| Compound | Space group | Theory | Remark | Net magnetic moment [μB/atom] | lab value |
|---|---|---|---|---|---|
| GaMo4S8 | F-43m | rVV10 | - | 0.1 | - |
| ClOTi | Pmmn | r²SCANh | in its own antiferromagnetic order | 0.0 | - |
| L12 FePd3 | - | LAK | - | 1.1 | saturation moment per atom 0.975 μB (Cu3Au type (L1_2)) |
| NaS2Yb | R-3m | PBE+D3 | in its own antiferromagnetic order | 0.0 | saturation moment per atom 0.4 μB (in a saturating field, in the basal plane, high-field magnetization) |
| B6Ce | Pm-3m | hybrid DFT (HSE06) | in its own antiferromagnetic order | 0.0 | - |
| Al2Fe3O12Si3 garnet | - | DFT (PBEsol) | in its own antiferromagnetic order | 0.0 | - |
| BaNiF4 | Cmc21 | r²SCAN0 | in its own antiferromagnetic order | 0.0 | - |
| Cl3V | R-3 | revPBE | it relaxed far from the starting structure | 0.5 | - |
| Mn7SiO12 | I41/acd | DFT (PBE) | in its own antiferromagnetic order | 0.0 | - |
| Bi3FeMo2O12 | C2/c | DFT (LDA) | in its own antiferromagnetic order | 0.0 | - |
| LuCo3B2 | P6/mmm | PBE0 | - | 0.0 | - |
| Cr3Ir | Pm-3n | r²SCAN+D3 | in its own antiferromagnetic order | 0.0 | - |